DFT results

We ran hybrid DFT (HSE06) on Cd3Se2S (Cc) and found that its calculated minimum direct band gap is 1.69 eV and its calculated Eg (with SOC) is 1.61 eV.
When URb5S5 (C2/m) is calculated with hybrid DFT (HSE06), the calculated minimum direct band gap is 2.53 eV.
When Ba4TiP4 (P42/nmc) is calculated with hybrid DFT (HSE06), the calculated minimum direct band gap is 1.37 eV and the calculated Eg (with SOC) is 1.26 eV.
When Pa2CuLiS5 (Cmc2_1) is calculated with hybrid DFT (HSE06), the calculated minimum direct band gap is 0.65 eV.
We ran hybrid DFT (HSE06) on C13H6S12 (P-1) and found that its calculated minimum direct band gap is 2.05 eV and its calculated Eg (with SOC) is 1.77 eV.
When CoTlRbBr4 (P2_1/m) is calculated with hybrid DFT (HSE06), the calculated minimum direct band gap is 4.00 eV and the calculated Eg (with SOC) is 3.91 eV.
When MnBa2TeSe2 (Pnma) is calculated with hybrid DFT (HSE06), the calculated minimum direct band gap is 2.21 eV and the calculated Eg (with SOC) is 2.14 eV.
When Cd3YP3 (P6_3/mmc) is calculated with hybrid DFT (HSE06), the calculated minimum direct band gap is 1.53 eV and the calculated Eg (with SOC) is 1.25 eV.
When BaIn2PaCl8 (Pmmm) is calculated with hybrid DFT (HSE06), the calculated minimum direct band gap is 2.76 eV.
When In4ICl3 (Cmmm) is calculated with hybrid DFT (HSE06), the calculated minimum direct band gap is 1.40 eV, the calculated Eg (with SOC) is 1.35 eV and the calculated min. direct gap (incl. SOC) is 1.35 eV.
We ran hybrid DFT (HSE06) on Li2AgAsSe4 (I-4) and found that its calculated minimum direct band gap is 1.95 eV and its calculated Eg (with SOC) is 1.79 eV.
We ran hybrid DFT (HSE06) on NaMgPSO3·9H2O (P21) and found that its calculated minimum direct band gap is 5.68 eV and its calculated Eg (with SOC) is 5.68 eV.
When C4H2Ag2O4 (P2_1/c) is calculated with hybrid DFT (HSE06), the calculated minimum direct band gap is 3.12 eV and the calculated Eg (with SOC) is 3.03 eV.
When glaserite-type Mo2NaK3O8 (P-3m1) is calculated with DFT (r2SCAN), the calculated minimum direct band gap is 4.97 eV.
When VBiKCl6 (P-31c) is calculated with r2SCAN+U+rVV10, the calculated minimum direct band gap is 2.46 eV and the calculated Eg (with SOC) is 1.47 eV.
When CsDyS2 (R-3m) is calculated with hybrid DFT (HSE06) (remark: 4f levels left out), the calculated minimum direct band gap is 3.62 eV.
As measured, ZnInGaO4 (R-3m) has a band gap of 3.27 eV (powder, optical gap). As measured, ZnInGaO4 (phase not stated) has a band gap of 3.4 eV. When IGZO (R3m) is calculated with hybrid DFT (HSE06), the calculated minimum direct band gap is 3.02 eV and the calculated Eg (with SOC) is 3.00 eV.
When Ba2O2H2IBr (P3m1) is calculated with hybrid DFT (HSE06), the calculated minimum direct band gap is 4.75 eV, the calculated Eg (with SOC) is 4.40 eV and the calculated min. direct gap (incl. SOC) is 4.40 eV.
We ran hybrid DFT (HSE06) on MnSrTlBr5 (C2/c) and found that its calculated minimum direct band gap is 4.98 eV and its calculated Eg (with SOC) is 4.57 eV.
When UCeH2Cl4 (P-6m2) is calculated with hybrid DFT (HSE06), the calculated minimum direct band gap is 2.55 eV.
We ran hybrid DFT (HSE06) on Y2TiMoO8 (I-4) and found that its calculated minimum direct band gap is 3.89 eV and its calculated Eg (with SOC) is 3.82 eV.
When NpTm2Rb2Se6 (C2/m) is calculated with r2SCAN+rVV10 (remark: 4f levels left out), the calculated minimum direct band gap is 1.47 eV.
We ran hybrid DFT (HSE06) on Cs3RbO8 (I-42m) and found that its calculated minimum direct band gap is 2.48 eV.
When CrPdLaO6 (P-31c) is calculated with hybrid DFT (HSE06), the calculated minimum direct band gap is 1.99 eV.
We ran hybrid DFT (HSE06) on ScLi2Cs3Br8 (P-3m1) and found that its calculated minimum direct band gap is 3.60 eV and its calculated Eg (with SOC) is 3.44 eV.
When C25H28O4 (P1) is calculated with hybrid DFT (HSE06), the calculated minimum direct band gap is 4.41 eV and the calculated Eg (with SOC) is 4.33 eV.
When CeSc2I6 (C2/m) is calculated with hybrid DFT (HSE06), the calculated minimum direct band gap is 0.53 eV.
When Ni3Cs2F8 (C2/m) is calculated with r2SCAN+U, the calculated minimum direct band gap is 4.86 eV.
We ran DFT (r2SCAN) on K4FrF5 (C2/m) and found that its calculated minimum direct band gap is 6.28 eV, its calculated Eg (with SOC) is 6.04 eV and its calculated min. direct gap (incl. SOC) is 6.13 eV.
We ran hybrid DFT (HSE06) on U2LaRb3Te6 (C2/m) and found that its calculated minimum direct band gap is 1.44 eV.
We ran DFT (r2SCAN) on Ba2CuP2O8 (C2/m) and found that its calculated minimum direct band gap is 1.93 eV.
When IrFeLi3O5 (P-1) is calculated with hybrid DFT (HSE06), the calculated minimum direct band gap is 1.61 eV and the calculated Eg (with SOC) is 1.56 eV.